Simulation summary

NbReS₄ (P6̄m2) | DFT (r2SCAN) | magnetic moment per atom: 0.08 μB/atom
HfCoNiSi₂ (P4₂/mmc) | DFT (r2SCAN) | magnetic moment per atom: 0.22 μB/atom
bismuth ferrite (BiFeO₃) (R3c), -1% isotropic strain within the (101̄0) plane | HSEsol | magnetic moment per atom: 1.00 μB/atom; vs expt.: BiFeO3 (perovskite): saturation moment per atom = 0.01 μB (in a saturating field, 5 K, weak ferromagnetism of canted antiferromagnet, epitaxial film, SQUID magnetometry)
CoAl (Pmm2), started as Pmm2 | DFT-PBEsol | magnetic moment per atom: 0.40 μB/atom
Fe2MnPt3Ni2 (Pmmm) | TPSS (remark: not the ground state) | magnetic moment per atom: 1.46 μB/atom
Sr₈VGe₂O₁₄ (C2) | PBE+U | magnetic moment per atom: 0.04 μB/atom
Ru₂CoAg (Pmmm) | DFT-PBE (remark: doubtful) | magnetic moment per atom: 0.24 μB/atom
Rb3Co2F9 (P63/mmc) | DFT (r2SCAN) | magnetic moment per atom: 0.57 μB/atom
Rb₂VMo₃O₁₂ (C2) | DFT (r2SCAN) | magnetic moment per atom: 0.06 μB/atom
FeCo2Ni (P4/mmm), +2% uniaxial strain along [100], other dimensions held | DFT (LDA) | magnetic moment per atom: 1.49 μB/atom
CoRuAl (F4̄3m) | LAK | magnetic moment per atom: 0.98 μB/atom
CoRh (P4/mmm), at 3 gigapascals | RPBE | magnetic moment per atom: 0.93 μB/atom
LaBi₂FeO₆ (R3), at 5 gigapascals | DFT (LDA) | magnetic moment per atom: 0.50 μB/atom
D03 Fe₃Ge | DFT (r2SCAN) | magnetic moment per atom: 1.71 μB/atom; vs expt.: saturation moment per atom = 1.323 μB (saturation magnetisation)
FePtPdNi (Pmmm), -1.5% biaxial strain in the (010) plane | DFT-PBE | magnetic moment per atom: 1.16 μB/atom
Cs₂Ni₂Cl₃I₃ (Cm), +1% [001] uniaxial strain | hybrid DFT (HSE06) | magnetic moment per atom: 0.40 μB/atom
VHfTaS₆ (P3m1), +2% [11̄00] uniaxial strain | DFT-PBE | magnetic moment per atom: 0.12 μB/atom
Gd₂Rh₁₂As₇ (P3̄) | PBE+U | magnetic moment per atom: 0.68 μB/atom
HfV₃O₈ (P2/m) | DFT (LDA) | magnetic moment per atom: 0.25 μB/atom
FePt₂Ni (P4/mmm) | rSCAN | magnetic moment per atom: 1.27 μB/atom
Ta₂CrN₃ (Immm) | DFT (LDA) | magnetic moment per atom: 0.39 μB/atom
Co₃NiSiPb (P3m1) | DFT-PBE | magnetic moment per atom: 0.39 μB/atom
CoZrN₂Cl (F222), +3.6% equibiaxial strain in (001), other strain components zero | DFT-PBEsol | magnetic moment per atom: 0.00 μB/atom
fcc iron | DFT-PBE (remark: not the ground state) | magnetic moment per atom: 1.05 μB/atom; vs expt.: Fe (fcc, Fm-3m): saturation moment per atom = 2.5 μB (film, metastable fcc, epitaxial, high-spin, lattice constant 3.65 A)
Fe₂Pt₃ (R3̄m) | DFT (LDA) (remark: doubtful) | magnetic moment per atom: 1.04 μB/atom
CdMnS₂ (Cm) | DFT-PBE | magnetic moment per atom: 0.00 μB/atom
L10 NiPt (P4/mmm) | DFT-PBE | magnetic moment per atom: 0.53 μB/atom; vs expt.: Ni0.5Pt0.5 (alloy, Fm-3m): saturation moment per atom = 0.22 μB (average moment per atom)
CsCoTiF₇ (Cmcm) | PBE+U | magnetic moment per atom: 0.30 μB/atom
Co₂FeAl₃O₈ (R3̄m) | DFT (r2SCAN) | magnetic moment per atom: 0.00 μB/atom
TiCr₃O₆ (R3) | HSEsol | magnetic moment per atom: 0.20 μB/atom
Pb2HfRuO6 (I4/m) | DFT (LDA) | magnetic moment per atom: 0.20 μB/atom
Ti3Mn3Sn2 (P-6m2), +1% uniaxial strain along [0001] | SCAN (remark: doubtful) | magnetic moment per atom: 0.80 μB/atom